First-principles data

1. Rb₂Cd₂SSe₂ [C2/m, monoclinic]: r2SCAN+D3(BJ)-ATM calculated smallest direct gap 1.786 eV
2. CaMg₂AsSb [P3m1, trigonal]: HSEsol calculated smallest direct gap 1.623 eV
3. Cd2STe [Pmc21], (010) surface, 15.0 Å film: HISS+SOC calculated smallest direct gap 1.765 eV
4. HgZn₂Te₃ (0 1 0) [Cc, monoclinic], film thickness 19.8 Å: DFT (PBEsol) calculated smallest direct gap 0.903 eV
5. BaGaSnH (112̄0) [P3m1, trigonal], film thickness 9.0 Å: HSE06 hybrid DFT calculated smallest direct gap 0.879 eV
6. MgSeO₃ [Pnma, orthorhombic]: TASK calculated smallest direct gap 5.577 eV
7. Ca₂AsI (112̄0) [R3̄m, rhombohedral], film thickness 4.3 Å: AM05 calculated smallest direct gap 2.035 eV
8. RbLaSe₂ (112̄0) [R3̄m, rhombohedral], film thickness 13.2 Å: r2SCAN+D3(BJ) calculated smallest direct gap 2.380 eV
9. K2CdSnS4 [I-4]: HISS calculated smallest direct gap 3.459 eV
10. chalcopyrite GaAlAs₂ (1 1 0), film thickness 6.0 Å: HSE06 hybrid DFT calculated smallest direct gap 1.071 eV
11. Sr2Nb2O7 [C2/m], (110) surface, 5.6 Å film: HSE03 calculated smallest direct gap 5.196 eV; vs experiment: bulk Sr2Nb2O7 (layered perovskite, Cmc21): band gap 4.0 eV
12. In₂Ga₃PSb₄ (112̄0) [R3m, rhombohedral], film thickness 6.5 Å: HSE12s+SOC calculated smallest direct gap 0.801 eV
13. Sr₃SiO (1 0 0) [Pnma, orthorhombic], film thickness 10.6 Å: r2SCAN meta-GGA calculated smallest direct gap 0.287 eV; vs experiment: bulk Sr3SiO (Pnma): band gap 0.84 eV (powder, diffuse reflectance)
14. In₇GaSe₈ [R3m, rhombohedral], 2D form, 2-layer-thick film: rVV10 calculated smallest direct gap 0.804 eV
15. MgZnSSe [R3m]: HSE06@PBE calculated smallest direct gap 2.946 eV
16. Ca2ZnO3 [Cmc21], (110) surface, 11.2 Å film: HSE06 hybrid DFT (remark: doubtful: the cells may differ in a second way, such as a distortion that only some of them made, so their differences needn't come from the stated change) calculated smallest direct gap 3.080 eV
17. ScSb₅Se₃Te₆ [Cm, monoclinic], 2D form, thickness 1 layer: MS1 calculated smallest direct gap 1.066 eV
18. B₂NP [Pmn2₁, orthorhombic]: HISS calculated smallest direct gap 1.973 eV, hole mass (harmonic mean over directions) 0.338 m_e
19. In2Al2P3As [P3m1], (11-20) surface, 6.1 Å film: DFT (PBEsol) calculated smallest direct gap 1.131 eV
20. CsHg2GaSe4, (001) film, about 9 Å thick (on the ordered crystal's own axes), with Zn for the outermost Hg: vdW-DF calculated smallest direct gap 1.915 eV
21. KBaHgSb (1 1 0) [F4̄3m, cubic], film thickness 14.4 Å: DFT (PBEsol) calculated smallest direct gap 0.775 eV
22. Ca₂PtO₄ [Pbam, orthorhombic]: r2SCAN meta-GGA calculated smallest direct gap 1.771 eV
23. Na₂CN₂ (0 1 0) [C2/m, monoclinic], film thickness 19.8 Å: HISS calculated smallest direct gap 4.511 eV
24. PbBrI (0 0 1) [Pnma, orthorhombic], film thickness 10.6 Å: r2SCAN meta-GGA calculated smallest direct gap 2.795 eV
25. KCuTe (112̄0) [P6̄m2, hexagonal], film thickness 15.4 Å: DFT-LDA calculated smallest direct gap 0.987 eV
26. Ag₂GeTe₃ (1 1 0) [Cmc2₁, orthorhombic], film thickness 6.6 Å: HSE06 hybrid DFT calculated smallest direct gap 1.760 eV
27. SnPtO₄ (1 0 0) [Cmmm, orthorhombic], film thickness 6.5 Å: HSE06 hybrid DFT calculated smallest direct gap 1.842 eV
28. W₄MoS₆Te₄ [Cm, monoclinic], 2D form, thickness 1 layer: HISS+SOC calculated smallest direct gap 1.575 eV
29. SrAu₂SiSe₄ (0 1 0) [I222, orthorhombic], film thickness 11.6 Å: HSE06 hybrid DFT calculated smallest direct gap 2.210 eV
30. ZnSb2 [P43212]: DFT-LDA calculated smallest direct gap 0.652 eV
31. CaOBr [C2/m], sheet, 1 layer: r2SCAN+D3(BJ) calculated smallest direct gap 3.588 eV
32. Li₂PbO₃, (010) surface slab, ≈14 Å thick, Pb → Cr substitution at the outermost Pb sites: HISS+SOC calculated smallest direct gap 2.915 eV